r2SCAN0 run on BeMg15O16 (No. 8) finished: atomic volume = 9 Å3/atom
DFT-r2SCAN run on Mo2Nb9C9 (No. 2) finished: atomic volume = 12 Å3/atom
DFT-r2SCAN run on paralstonite BaCaC2O6 finished: atomic volume = 13 Å3/atom; vs measured: volume = 13.41 Å³/atom (diffraction)
r2SCAN+rVV10 run on ZrIn4S8 (No. 160) finished: atomic volume = 23 Å3/atom
DFT-r2SCAN run on Pt2NiTi (No. 123) finished: atomic volume = 14 Å3/atom
r2SCAN+rVV10 run on ZrMg3Ca6Li2S12 (No. 12) finished: atomic volume = 20 Å3/atom
DFT-r2SCAN run on YScMg14 (Cm) finished: atomic volume = 24 Å3/atom
r2SCAN+rVV10 run on HfW3Cl10 (C2/m) finished: atomic volume = 28 Å3/atom
DFT-r2SCAN run on Al2Ga4MnTa (No. 129) finished: atomic volume = 17 Å3/atom
DFT-r2SCAN run on InBO2 (R-3) finished: atomic volume = 14 Å3/atom
r2SCAN+rVV10 run on ZnHg3Te4 (No. 121) finished: atomic volume = 33 Å3/atom
DFT-PBEsol run on RhAlSb (F-43m) finished: atomic volume = 19 Å3/atom
DFT-r2SCAN run on OsSi2P4 (No. 1) finished: atomic volume = 16 Å3/atom
DFT-r2SCAN run on Pt20Co10BP4 (No. 83) finished: atomic volume = 14 Å3/atom
r2SCAN+rVV10 run on Mo3Nb2O14 (No. 8) finished: atomic volume = 13 Å3/atom
DFT-HSE06 run on Al2Sr3O5F2 (No. 139) finished: atomic volume = 12 Å3/atom
r2SCAN+rVV10 run on Mg2RbCs2Cl7 (No. 139) finished: atomic volume = 28 Å3/atom
DFT-r2SCAN run on LiInO2 (C2/m) finished: atomic volume = 11 Å3/atom
DFT-r2SCAN run on RbTl3V2O7 (P3m1) finished: atomic volume = 19 Å3/atom
DFT-HSE06 run on Ca3SnO (R-3m) finished: atomic volume = 23 Å3/atom; vs measured: Ca3SnO (Pm-3m): volume = 22.59 Å³/atom (diffraction)
DFT-HSE06 run on Al2Sc2La3BO12 (No. 142) finished: atomic volume = 12 Å3/atom
HSE06+D3 run on Bi2SeS2 (R-3m) finished: atomic volume = 26 Å3/atom
DFT-r2SCAN run on ScBiSr2O6 (No. 14) finished: atomic volume = 14 Å3/atom
PBE0 run on HfLuCaO3N (No. 62) finished: atomic volume = 13 Å3/atom